Computed values

Task: estimate the r²SCANh result for Ag3P11 (No. 8) ((100)-plane biaxial strain: +1%).
Answer: computed bandgap 1.54 eV

Task: estimate the DFT (PBEsol) result for LiYbMn2P2 (No. 164) (remark: not the ground state; doubtful).
Answer: computed bandgap 0.00 eV

Task: estimate the HISS result for TaFe4Hg (F-43m) (on the lattice of TaFe4Zn).
Answer: computed bandgap 0.00 eV

Q: What does hybrid DFT (HSE06) give for BaIrO2 (Cmcm) (-1% biaxial strain in the (010) plane)?
A: The computed bandgap is 0.00 eV.

Q: What does hybrid DFT (HSE06) give for NaAlGeSe4 (No. 82)?
A: The computed bandgap is 3.08 eV.

Q: What does DFT (r2SCAN) give for TaCr2C2 (No. 166)?
A: The computed bandgap is 0.00 eV.

Q: What does DFT (r2SCAN) give for Y3ScIn4 (No. 229) (using the Y3ScAl4 cell parameters)?
A: The computed bandgap is 0.00 eV.

Q: What does DFT (LDA) give for ordered Hf0.625Zr0.375N (No. 10)?
A: The computed bandgap is 0.00 eV.

Task: estimate the optB86b-vdW+U result for LaScSb (I4/mmm).
Answer: computed bandgap 0.00 eV

Task: estimate the vdW-DF2 result for CaSiF6 (No. 148).
Answer: computed bandgap 7.22 eV

Q: What does r²SCAN+D3(BJ) give for XeC2O4F2 (C2/m) (at 6 GPa)?
A: The computed bandgap is 3.63 eV.

Experiment gives LiAlSe2 (Pna21) a band gap of 3.6 eV (powder, optical band gap).
Task: estimate the hybrid DFT (HSE06) result for LiAlSe2 (No. 122).
Answer: computed bandgap 4.00 eV

Q: What does PBE0@PBE give for ordered InGa0.5Al0.5O3 (No. 8) ((010)-plane biaxial strain: +0.5%)?
A: The computed bandgap is 4.02 eV.

Q: What does PBEsol+U give for YCu2BiO2Se2 (No. 35) (Cmm2-ordered)?
A: The computed bandgap is 1.27 eV.

Q: What does r²SCAN+SOC give for Ta4AlGe (I422)?
A: The computed bandgap is 0.00 eV.

Q: What does TM give for ZrCuSn (No. 62)?
A: The computed bandgap is 0.00 eV.

Measurements on unstrained AgInO2 (α, delafossite, R-3m) find a band gap of 1.9 eV.
Task: estimate the r²SCAN50 result for 3R-AgInO2 (+3.6% [11-20]/[0001] shear strain).
Answer: computed bandgap 4.68 eV

Task: estimate the DFT (PBEsol) result for TaIr2 (No. 65) (uniaxially strained by -1.5% along [100]).
Answer: computed bandgap 0.00 eV

Task: estimate the hybrid DFT (HSE06) result for ordered Mg2Hf0.5Ti0.5O4 (No. 2).
Answer: computed bandgap 4.62 eV

In experiments on unstrained CdSnAs2 (chalcopyrite, I-42d), the band gap is 0.26 eV (0 K).
Task: estimate the DFT (r2SCAN) result for chalcopyrite CdSnAs2 (No. 122) ((001)-plane biaxial strain: +3%).
Answer: computed bandgap 0.00 eV

Q: What does HISS give for TaCo2Ni (No. 119) (+4.5% [100]/[001] shear strain)?
A: The computed bandgap is 0.00 eV.

Task: estimate the DFT (r2SCAN) result for Sn5Hg2Se3Te4 (No. 44).
Answer: computed bandgap 0.00 eV

Task: estimate the r²SCAN-L result for PdAu3Ga6 (No. 156) (using the PdAu3Sn6 cell parameters).
Answer: computed bandgap 0.00 eV

Task: estimate the HSE06+D3 result for Be2F3I (Cm).
Answer: computed bandgap 6.09 eV